HSE06 predicts that SrTi$_2$Nb$_2$O$_6$ (No. 123) has a net magnetic moment of 0.00 μB/atom.
r2SCAN+rVV10 predicts that the (011) face of Ba$_2$SiTe$_4$ (No. 11) has a surface energy of 0.32 J/m2.
PBE0 predicts that Hf$_7$Ru(P$_2$O$_7$)$_8$ (No. 1) (remark: the magnetic order is undecided) has a net magnetic moment of 0.03 μB/atom.
r²SCAN gives half-Heusler TaRhSn a volume of 19.4 Å³/atom.
a Pourbaix diagram (r2SCAN, with tabulated energies of ions and oxides) predicts that TbVO4 (I41/amd) (pH: 7) has a driving force to decompose in water at pH 7 and 1.23 V of 0.00 eV per atom, a share of its atoms other than O and H that dissolve or leave as gas at pH 7 and 1.23 V of 0.00 % and a volume of the solids with oxygen that it turns into at pH 7 and 1.23 V, over its own of 0.0.
r²SCAN gives Sc$_3$Se (No. 63) a formation energy of -0.89 eV/atom.
r²SCAN predicts that an interstitial Ni atom (Ni$_{\mathrm{i}}$) in InIr$_2$O$_6$ (No. 11) has a volume that one added Ni atom takes up of 7.8 Å³ and a change of the cell's net moment with one Ni atom added of 3.18 μB.
r2SCANh predicts that CaGeN$_2$ (No. 19) has a net magnetic moment of 0.00 μB/atom.